Computed values

GGA-PBE predicts that an isolated sheet of ReMoS2Se2 (+1.5% equibiaxial in-plane strain) has a density of states within about 0.2 eV of the Fermi level of 0.579 states/eV per atom, an energy relative to the unstrained cell of 3.627 meV/atom and a mean in-plane stress, positive in tension of 1.299 N/m.

PBE0 gives TaKS3 (space group R3m) (P = 4 GPa) a theoretical smallest direct gap of 2.828 eV.

GGA-PBEsol predicts that Sn2Ag3Cu3 (space group Pmm2) has a density of states within about 0.2 eV of the Fermi level of 0.268 states/eV per atom.

r²SCAN predicts that Pd3Ca2SrO6 (space group Cmmm) (remark: doubtful: it includes the strain energy of another functional's geometry) has an energy of formation of -1.8 eV per atom.

MACE-MPA-0 (machine-learned potential) gives GaZn2AgO4 (space group P2/m) a volume of 12 Å³ per atom.

GGA-PBE predicts that Sc2PbSnO6 (space group R3) has an energy of formation of -2.4 eV per atom.

MACE-MPA-0 (machine-learned potential) predicts that Al6GaYN8 (space group C2/m) has an energy of formation of -1.0 eV per atom.

GGA-PBE predicts that wolfram (space group Im-3m) has a density of states within about 0.2 eV of the Fermi level of 0.447 states/eV per atom, a mean Fermi velocity of 7.998 10⁵ m/s, a shear modulus (Hill average) of 152.9 GPa, a Young's modulus (Hill average) of 393.2 GPa, an elastic constant C11 of 521.6 GPa and an elastic constant C12 of 198.9 GPa. As measured, W (Im-3m) has a shear modulus of 152 GPa (single crystal, same in all directions), a Young's modulus of 390 GPa (fibre, tensile), a C11 of 523.3 GPa (single crystal, 298 K) and a C12 of 205.8 GPa (single crystal, 293 K, ultrasonic).

GGA-PBE predicts that α-manganese monotelluride (space group P6_3/mmc) (uniaxially strained by +1% along [1-100], zero transverse strain) has a mean distance to the nearest neighbour of 2.858 Å, a shortest distance from Te to its first shell of neighbours of 2.858 Å and a longest distance from Te to its first shell of neighbours of 2.869 Å.

DFT-LDA predicts that Pb4Sn4C5Ge3 (space group P3m1) (remark: doubtful: it includes the strain energy of another functional's geometry) has an energy of formation of 1.0 eV per atom.

PET-OMAD-S (machine-learned potential) predicts that rock-salt ZnTe (space group Fm-3m) has a longitudinal speed of sound in a polycrystal of 3.494 km/s, a transverse speed of sound in a polycrystal of 1.757 km/s and an elastic Debye temperature of 207.3 K. Measurements on ZnTe (F-43m) find a longitudinal speed of sound of 3.8 km/s (298 K) and a Debye temperature of 219.3 K (calorimetric, extrapolated to 0 K).

PET-MAD-S 1.6 (machine-learned potential) gives Zr3PbC2Ge2 (space group Cmm2) (remark: without LO-TO splitting) a top optical phonon of 763 cm⁻¹.

rVV10 predicts that MoWSTe3 (space group P3m1) has an energy of formation of -0.3 eV per atom.

GGA-PBEsol gives Ca3GeAs (space group Pm-3m) an energy of formation of -0.5 eV per atom.

GGA-PBE predicts that ZnCd2S3 (space group I-4m2) has a density of 4.457 g/cm³, a mean distance to the nearest neighbour of 2.472 Å, a lattice constant a of 4.059 Å, a lattice constant c of 17.47 Å and a mean distance from the S site to its 4 nearest neighbours of 2.500 Å.

GGA-PBE gives TiSn3O8 (space group Immm) (-1.5% uniaxial strain along [100]) a lattice constant a of 6.259 Å, a lattice constant b of 6.793 Å, a lattice constant c of 6.805 Å, a density of 6.107 g/cm³, a mean distance to the nearest neighbour of 2.019 Å and a shortest distance from Ti to its first shell of neighbours of 1.970 Å.

SevenNet-0 (machine-learned potential) gives TiGaInAs3 (space group P3m1) (remark: without LO-TO splitting) a top optical phonon of 250 cm⁻¹.

GGA-PBEsol gives CaF2 (space group Fm-3m) a volume of 13 Å³ per atom. As measured, it has a volume of 13.58 Å³/atom (diffraction).

GGA-PBE predicts that MnFe3 (space group C2/m) (at 2 GPa) (remark: doubtful) has a net moment of 0.8 μB per atom.

PBE+D3(BJ) gives MoTa4S8 (space group P-3m1) (uniaxial strain ε = +1.5% along [0001]) a density of states within about 0.4 eV of the Fermi level of 0.487 states/eV per atom, an energy relative to the unstrained cell of 0.722 meV/atom and a uniaxial stress, positive in tension of 1.002 GPa.

GGA-PBEsol predicts that GaAg6Sb (space group Pmm2) has a lattice constant a of 4.695 Å, a lattice constant b of 5.943 Å, a lattice constant c of 5.033 Å, a density of 9.918 g/cm³ and a mean distance to the nearest neighbour of 2.863 Å.

PBE+D3(BJ) predicts that hafnium silicon telluride (space group P4/nmm) (uniaxial strain ε = +1.5% along [110]) has a mean transverse strain of -0.718 %.

GGA-PBEsol predicts that Pt2CoFe (space group P4/mmm) has an energy of formation of -0.1 eV per atom.

mBJ gives CdZn4S5 (space group P3m1) (-1% biaxial strain in the (0001) plane) a hole mass (harmonic mean over directions) of 0.872 m_e.

PET-OMat-S (machine-learned potential) predicts that CdMgTe2 (space group P-4m2) has an energy relative to the R3m structure of -0.74 meV/atom.

DFT-LDA predicts that V5HfCN5 (space group P3m1) (biaxially strained by -3.6% in the (0001) plane) has a density of states within about 0.4 eV of the Fermi level of 0.475 states/eV per atom, an energy relative to the unstrained cell of 45.53 meV/atom and a mean in-plane stress, positive in tension of -24.33 GPa.

PET-OMat-S (machine-learned potential) predicts that GaCuBaP2 (space group I-4m2) ([100]–[001] shear strain: +3.38%) has an energy relative to the unstrained cell of 1.534 meV/atom and a shear stress of 0.674 GPa.

vdW-DF-cx predicts that InGaSe2 (space group P63mc) has a volume of 27 Å³ per atom.

PET-OMat-S (machine-learned potential) gives NbP (space group I41md) (-1% biaxial strain in the (110) plane) a lowest optical phonon at the zone centre (negative if imaginary) of 179.8 cm⁻¹.

GGA-PBE predicts that Al4Co2MoW (space group Pmm2) (biaxially strained by -0.5% in the (001) plane) (remark: not the ground state) has a lattice constant a of 3.491 Å, a lattice constant b of 3.839 Å, a lattice constant c of 8.273 Å, a density of 7.571 g/cm³, a mean distance to the nearest neighbour of 2.585 Å and a shortest distance from Co to its first shell of neighbours of 2.569 Å.

GGA-PBE gives Cs2Se (space group P63/mmc) (at 2 GPa) a theoretical smallest direct gap of 2.207 eV.

DFT-LDA predicts that HP3-silicon(IV) sulfide (biaxially strained by -1.5% in the (001) plane) has an energy relative to the unstrained cell of 0.642 meV/atom and a mean in-plane stress, positive in tension of -0.277 GPa.